## MoReS4 (space group P-1)
PBE+D3(BJ) results
cell length a: 3.115 Å
cell length b: 5.444 Å
unit-cell parameter c: 12.44 Å

## CsTaTe3 (space group #194)
PBEsol results
cell length a: 7.944 Å
unit-cell parameter c: 6.251 Å
mass density: 6.772 g/cc
mean NN distance: 2.997 Å
shortest nearest-neighbor distance: 2.777 Å

## hafnium titanate (space group #113), niobium on the titanium site (Nb_Ti), 1 of 4 replaced
LDA results
cell length a: 4.693 Å
unit-cell parameter c: 6.151 Å
mean dopant-site bond length (CN = 6): 1.988 Å
relative change in volume per atom: 1.809 %

## ErFe4Y (space group #216), lutetium on the erbium site (Lu_Er), 1 of 4 replaced
PBE results
cell length a: 7.224 Å
mean dopant-site bond length (CN = 16): 3.018 Å
relative change in volume per atom: -0.391 %

## CHf4N5Nb2 (space group #164)
PBEsol results
cell length a: 3.081 Å
unit-cell parameter c: 16.29 Å

## C5Ta4V (space group #71)
PBEsol results
cell length a: 3.109 Å
cell length b: 4.396 Å
unit-cell parameter c: 15.50 Å
mass density: 13.08 g/cc
mean NN distance: 2.175 Å
shortest nearest-neighbor distance: 2.149 Å

## NbSi2Ti (space group #71), arsenic on the silicon site (As_Si), (001) biaxial strain ε_∥ = +0.5% (ordered-cell indexing), 25% As
PBEsol results
cell length a: 3.554 Å
cell length b: 4.497 Å
unit-cell parameter c: 7.480 Å
mean dopant-site bond length (CN = 12): 2.798 Å
relative change in volume per atom: 0.177 %

## palladium diselenide (space group #205), gold on the palladium site (Au_Pd), 1 of 8 replaced
PBEsol results
cell length a: 6.187 Å
mean dopant-site bond length (CN = 6): 2.680 Å
relative change in volume per atom: 1.700 %

## MgO2Zn (space group #156)
PBEsol results
cell length a: 3.267 Å
unit-cell parameter c: 5.131 Å
mass density: 4.260 g/cc
mean NN distance: 1.973 Å
mean Mg–neighbor distance (4 nearest neighbors): 1.971 Å

## Ni3IrSi4 (space group Pm), Ga substituting for Si (site 4 of 4), 1 in 16
PBEsol results
cell length a: 5.216 Å
cell length b: 3.329 Å
unit-cell parameter c: 5.781 Å
mean dopant-site bond length (CN = 8): 2.505 Å
relative change in volume per atom: 0.539 %

## As3Ga2In2Sb (space group #160), silicon on the gallium site (Si_Ga) (site 2 of 2), 1 of 8 replaced
PBEsol results
cell length a: 4.242 Å
mean dopant-site bond length (CN = 4): 2.472 Å
relative change in volume per atom: 0.226 %

## FeSe (space group P4/nmm), Sb substituting for Se, 25% Sb
rev-vdW-DF2 results
remark: doubtful: the cells may be in different spin or electronic states, so their differences needn't come from the stated change
cell length a: 3.599 Å
unit-cell parameter c: 5.809 Å
relative change in volume per atom: 3.612 %

## AlGaIn2S6 (space group #146)
PBEsol results
cell length a: 6.310 Å
unit-cell parameter c: 17.12 Å

## NbW2MoS8 (space group P-6m2)
r²SCAN+D3(BJ) results
cell length a: 3.208 Å
unit-cell parameter c: 24.56 Å

## CaCuP (space group #194), sulfur on the phosphorus site (S_P), 1 of 8 replaced
r2SCAN results
cell length a: 3.991 Å
unit-cell parameter c: 8.012 Å
mean dopant-site bond length (CN = 3): 2.384 Å
relative change in volume per atom: 0.268 %

## InGa2Bi3 (space group P3m1), Sn substituting for Ga (site 1 of 2), 25% Sn
PBE results
cell length a: 4.738 Å
unit-cell parameter c: 11.60 Å
mean dopant-site bond length (CN = 4): 2.991 Å
relative change in volume per atom: 5.043 %

## AuCu2Sn (space group Cmcm)
PBEsol results
cell length a: 5.834 Å
cell length b: 9.624 Å
unit-cell parameter c: 4.409 Å
mass density: 11.88 g/cc
mean NN distance: 2.685 Å
shortest nearest-neighbor distance: 2.648 Å

## Al4MgO8Zn (space group #119), silicon on the aluminum site (Si_Al), 1 of 8 replaced
PBE results
cell length a: 5.806 Å
unit-cell parameter c: 8.203 Å
mean dopant-site bond length (CN = 6): 1.844 Å
relative change in volume per atom: 1.357 %

## MgHgSeTe (space group R3m), Sb substituting for Se, 1 in 7
r2SCAN results
cell length a: 4.443 Å
unit-cell parameter c: 21.97 Å
mean dopant-site bond length (CN = 4): 2.743 Å
relative change in volume per atom: 1.077 %

## titanium monosilicide (space group #65), zirconium on the titanium site (Zr_Ti), 1 of 16 replaced
PBE results
cell length a: 3.661 Å
cell length b: 4.248 Å
unit-cell parameter c: 3.813 Å
mean dopant-site bond length (CN = 12): 2.842 Å
relative change in volume per atom: 1.597 %

## thorium orthogermanate (space group #141), tantalum on the thorium site (Ta_Th), 1 of 6 replaced
r2SCAN results
cell length a: 7.191 Å
unit-cell parameter c: 6.469 Å
mean dopant-site bond length (CN = 8): 2.242 Å
relative change in volume per atom: -3.160 %

## CsAgCl2 (space group Cmcm)
PBE results
cell length a: 4.465 Å
cell length b: 19.52 Å
unit-cell parameter c: 5.772 Å
mass density: 4.115 g/cc
mean NN distance: 2.819 Å
shortest nearest-neighbor distance: 2.543 Å
expt.: a = 4.376, b = 19.186, c = 5.685 Å (on the paper's own axes)

## LiMnNbO4 (space group #95)
PBE results
cell length a: 6.153 Å
unit-cell parameter c: 8.697 Å
expt.: a = 6.186, c = 8.531 Å (powder, X-ray diffraction)

## C7Si (space group #111), germanium on the silicon site (Ge_Si), 1-in-4 doping, with -1% equibiaxial strain parallel to (001)
PBE results
cell length a: 3.773 Å
unit-cell parameter c: 3.846 Å
mean dopant-site bond length (CN = 4): 1.805 Å
relative change in volume per atom: 0.498 %